When olivine-type CaYGaO₄ (Pnma) is calculated with a hybrid's calculation of manganese's light (HSE06 ΔSCF on r²SCAN+U's structure, scaled to measurement), the E_em(Mn²⁺) is 1.76 eV.

We ran r²SCAN+U+rVV10, with faces that a learned potential relaxed and DFT didn't on tausonite (strontium titanate) and found that its energy of formation of a 5 nm nanocrystal based on surface slabs optimised with an ML potential instead of DFT is -3.359 eV per atom.

When K2TlGaTe4 (I-42m) is calculated with r²SCAN+rVV10, the shear modulus is 13 GPa and the Young's modulus is 33 GPa.

When Mg2ZnO3 (P4/mmm) is calculated with r2SCAN, the shear modulus is 113 GPa and the Young's modulus is 279 GPa.

When a (101)-oriented surface of Sr₂₉La₂O₃₂ (I4/mmm) is calculated with r2SCAN (remark: may be polar), the surface formation energy is 1.0 J/m^2.

When HfNbN2 (P-3m1) is calculated with PBEsol, the V/N is 11 Å3/atom.

When the (201) surface of PaOI3 (Pnma) is calculated with r²SCAN+rVV10, the surface formation energy is 0.1 J/m^2.

We ran r2SCAN on chalcopyrite silver aluminum selenide and found that its E_form is -0.7 eV per atom.

We ran r2SCAN on Ca4Ag4BAs3S12 (R3) and found that its shear modulus is 10 GPa and its Young's modulus is 27 GPa.

When Mn8Ga2Al7Sn (P4/nmm) is calculated with r2SCAN, the V/N is 15 Å3/atom.

When the (0001) surface of Sc2Al2Si11C11O6 (P3m1) is calculated with r²SCAN+rVV10, the semilocal ionisation potential IP = E_vac − E_V is 7.59 eV and the EA (semi-local DFT) is 5.64 eV.

When a (010)-oriented surface of BiInF₈ (Cmmm) is calculated with r²SCAN+rVV10, the semilocal ionisation potential IP = E_vac − E_V is 10.26 eV and the EA (semi-local DFT) is 8.49 eV.